Calculated properties

Measurements on Sr2ZnWO6 (Fm-3m) find a volume of 12.59 Å³/atom (diffraction). DFT (LDA) gives Sr2ZnWO6 (I4/m) a volume per atom of 11.9 Å³ per atom. hybrid DFT (HSE06) predicts that KCdCl2Br (P4/mmm, no. 123) has an E_f of -1.49 eV atom⁻¹. r2SCAN+rVV10 predicts that HgPO2I (P2_1/m, no. 11) has a m_e* of 0.83 mₑ. hybrid DFT (HSE06) predicts that the Fe-Ga-Al compound Fe3GaAl2 (P4/mmm, no. 123) (remark: doubtful: it relaxed to a cell whose proportions differ from the given one's by over 8%) has a lowest optical-branch frequency at the BZ center (negative for an imaginary mode) of 111.8 cm⁻¹. TPSS predicts that the tantalum rhenium silicide TaReSi (P-62m, no. 189) has a volume per atom of 14.8 Å³ per atom. SevenNet-l3i5 (machine-learned potential) predicts that LaLiOSe (P4/nmm) (remark: without LO-TO splitting) has a highest phonon wavenumber at q = 0 (without LO–TO splitting) of 472 cm⁻¹. optB88-vdW predicts that Ga5N2P2Sb (R3m, no. 160) has a volume per atom of 19.0 Å³ per atom. PET-OMAD-S (machine-learned potential) predicts that the Ca-Cu-Zn compound CaCuZn (Imma, no. 74) (remark: without LO-TO splitting) has a highest phonon wavenumber at q = 0 (without LO–TO splitting) of 214 cm⁻¹. hybrid DFT (HSE06) gives Pt4Cu (I4/m) a lowest optical-branch frequency at the BZ center (negative for an imaginary mode) of 104.9 cm⁻¹. mTASK gives CsInRuH6 (P312) (remark: doubtful) a m_h* (harmonic average over directions) of 2.579 mₑ. Experiment gives unstrained Cu3SbS4 (I-42m) a volume of 19.49 Å³/atom (diffraction). hybrid DFT (HSE06) gives Cu3SbS4 (P-43m, no. 215) (-1.2% uniaxial strain along [111]) a volume per atom of 19.5 Å³ per atom. DFT (PBEsol) predicts that zincblende CdTe (+1% biaxial strain in the (111) plane) has a strain energy of 1.380 meV atom⁻¹ and a mean in-plane stress σ_∥ (positive = tensile) of 0.706 GPa.